Computed values

Formula & Space group & Case & Functional & Remark & Result & lab value \\
\hline
LaSn$_2$Ge$_2$ & P$\bar{3}$m1, #164 & - & PBEsol & - & cell volume per atom 25.9 A^3/atom & - \\
C$_5$Si & P3m1, #156 & biaxially strained by +0.75% in the (0001) plane & PBE0 & - & theoretical direct band gap 5.147 eV & - \\
ordered LiTa$_{0.5}$Nb$_{0.5}$O$_3$ & C2, #5 & biaxially strained by -1% in the (100) plane & PBEsol & - & average electron effective mass 1.46 m_0 & - \\
NbSiC$_2$ & P3m1, #156 & - & PET-OMat-S (machine-learned potential) & without LO-TO splitting & top zone-centre optical mode 772 cm-1 & - \\
C (carbon) & - & two-dimensional (2D) nanosheet & HSE06 & doubtful & E$_{vac}$ − E$_F$ 4.30 eV & - \\
TaVSe5 & Pm & +1% biaxial strain in the (001) plane & LDA & doubtful: the gap is so narrow that the bands may be inverted & harmonic average of the effective mass of holes over crystal directions 1.514 m_0 & - \\
Ba2HfRuO6 & P4/mmm & -0.8% biaxial strain parallel to (001) & PBEsol & not the ground state & theoretical bandgap energy 0.00 eV & - \\
beta-quartz GeO2 & P6222 & - & r²SCAN+rVV10 & - & cell volume per atom 16.2 A^3/atom & GeO2 (P42/mnm): volume = 9.21 Å³/atom (diffraction) \\
TaW$_3$S$_7$Se & P3m1, #156 & - & optB88-vdW & - & D(E) averaged from about 0.4 eV below to about 0.4 eV above E$_F$ 0.177 states/eV per atom & - \\
NbWGeSi3 & Cm & - & r2SCAN & - & shortest Nb–X distance (X in the first shell) 2.675 Å; maximum first-shell bond length around niobium 2.721 Å & - \\
Pb$_2$SnTiO$_6$ & P4/mmm, #123 & - & SevenNet-l3i5 (machine-learned potential) & - & cell volume per atom 13.3 A^3/atom & - \\
ordered GaP$_{0.5}$As$_{0.25}$Sb$_{0.25}$ & I$\bar{4}$, #82 & - & PET-MAD-S 1.6+D3(BJ) (machine-learned potential) & - & cell volume per atom 22.4 A^3/atom & - \\
demicheleite-(Cl) (bismuth sulfide chloride) & - & - & PBE+D3 & - & harmonic average of the effective mass of holes over crystal directions 0.695 m_0 & - \\
AgCuMg$_2$ & P4/mmm, #123 & - & PBE & - & ρ$_{calc}$ 5.334 g/cm³; average distance from each atom to its closest neighbor 2.783 Å; a-axis lattice constant 3.232 Å; c-axis lattice parameter 6.557 Å; average nearest-neighbor distance at the 13-coordinate Mg site 2.962 Å & - \\
WMo$_7$Ir$_5$Pt$_3$ & Pm, #6 & +1% [001] uniaxial strain & PBEsol & - & maximum first-shell bond length around molybdenum 2.823 Å; mean strain normal to the load axis -0.256 % & - \\
rock-salt hafnium monocarbide & - & +1% (110) biaxial strain, out-of-plane dimension fixed & optB88-vdW & - & D(E) averaged from about 0.2 eV below to about 0.2 eV above E$_F$ 0.141 states/eV per atom; strain-induced change in total energy 4.516 meV atom⁻¹; mean in-plane stress σ$_∥$ (positive = tensile) 5.594 GPa & - \\
Ni$_3$As & P6$_3$/mmc, #194 & - & r2SCAN & - & D(E) averaged from about 0.2 eV below to about 0.2 eV above E$_F$ 0.838 states/eV per atom & - \\
InSbSe$_3$ & - & two-dimensional (2D) nanosheet, fixed BiSbSe$_3$ cell & RPBE & - & theoretical bandgap energy 0.69 eV & - \\
PtZnSe$_2$ & C2/m, #12 & - & PBE & - & b-axis lattice constant 3.740 Å; c-axis lattice parameter 6.863 Å; ρ$_{calc}$ 8.027 g/cm³; average distance from each atom to its closest neighbor 2.436 Å; lattice angle β of the conventional cell 116.4 degrees & - \\
ordered Ga$_{0.25}$Al$_{0.75}$N & Pm, #6 & -1% [100] uniaxial strain & PBE+D3(BJ) & - & theoretical direct band gap 3.450 eV & Ga0.25Al0.75N (alloy, wurtzite, P63mc): band gap = 5.25 eV (film, 300 K, deep-UV photoluminescence) \\
HfTaCN & R3m, #160 & - & LDA & - & a-axis lattice constant 3.146 Å; c-axis lattice parameter 15.47 Å; ρ$_{calc}$ 14.48 g/cm³; average distance from each atom to its closest neighbor 2.209 Å & - \\
Ruddlesden-Popper Ba2SnO4 & I4/mmm & - & PBE & - & cell volume per atom 17.5 A^3/atom & volume = 16.17 Å³/atom (diffraction) \\
Cs$_2$InNiF$_6$ & Fm$\bar{3}$m, #225 & - & PBE+U & - & heat of formation -2.61 eV atom⁻¹ & - \\
W4S5Se3 & Cm & +1% uniaxial strain along [001] & PBE+D3(BJ) & doubtful: the result may have an error that comes from the set-up or the analysis & average electron effective mass 0.47 m_0 & - \\
Sr$_3$Hf$_2$RuO$_9$ & P4/mmm, #123 & fixed Sr$_3$Ti$_2$RuO$_9$ cell & r2SCAN & - & average distance from each atom to its closest neighbor 2.103 Å; average nearest-neighbor distance at the 6-coordinate Hf site 1.968 Å & - \\
WN (tungsten mononitride) & P6$_3$/mmc, #194 & - & PBEsol & - & D(E) averaged from about 0.2 eV below to about 0.2 eV above E$_F$ 0.307 states/eV per atom; Voigt–Reuss–Hill shear modulus 241.2 GPa; E$_{VRH}$ 604.7 GPa; single-crystal elastic constant C11 706.0 GPa; single-crystal elastic constant C12 258.9 GPa; single-crystal elastic constant C13 233.1 GPa & WN (phase not stated): Young's modulus = 390 GPa (single crystal) \\
ThPtPb & P$\bar{6}$2m, #189 & fixed ThCoPb cell & PBEsol & - & theoretical bandgap energy 0.00 eV & - \\
L12 Ni$_3$Pt & Pm$\bar{3}$m, #221 & biaxially strained by +1.5% in the (001) plane & PBE & - & D(E) averaged from about 0.2 eV below to about 0.2 eV above E$_F$ 1.650 states/eV per atom; Fermi velocity averaged over the Fermi surface 2.489 10⁵ m/s; spin polarization P close to the Fermi level -68.45 %; largest single-site spin moment (m$_{max}$) 0.735 Bohr magnetons; strain-induced change in total energy 4.121 meV atom⁻¹; mean in-plane stress σ$_∥$ (positive = tensile) 3.579 GPa & - \\
westerveldite (iron arsenide) & - & biaxially strained by +1.6% in the (001) plane & PBEsol & - & a-axis lattice constant 5.469 Å; b-axis lattice constant 3.270 Å; c-axis lattice parameter 5.886 Å; ρ$_{calc}$ 8.251 g/cm³; average distance from each atom to its closest neighbor 2.314 Å; shortest As–X distance (X in the first shell) 2.314 Å & FeAs (Pnma): a = 5.456, b = 3.328, c = 6.031 Å (4 K, neutron powder diffraction, on the paper's own axes); unstrained FeAs (Pnma): density = 7.83 g/cm³ (298 K) \\
VCo$_2$Pb & Fm$\bar{3}$m, #225 & - & PET-OMat-S (machine-learned potential) & - & bulk modulus B$_0$ 143 GPa & - \\
ordered W$_{0.5}$Mo$_{0.5}$S$_2$ & - & two-dimensional (2D) nanosheet & PBEsol & without LO-TO splitting & top zone-centre optical mode 460 cm-1 & - \\
InAlO$_3$ & R3c, #161 & - & MACE-MPA-0 (machine-learned potential) & - & single-crystal elastic constant C44 84.45 GPa; ν (Hill average) 0.269; v$_L$ (polycrystal) 6.956 km s⁻¹; polycrystalline transverse sound velocity 3.909 km s⁻¹; θ$_D$ from elastic constants 590.4 K & - \\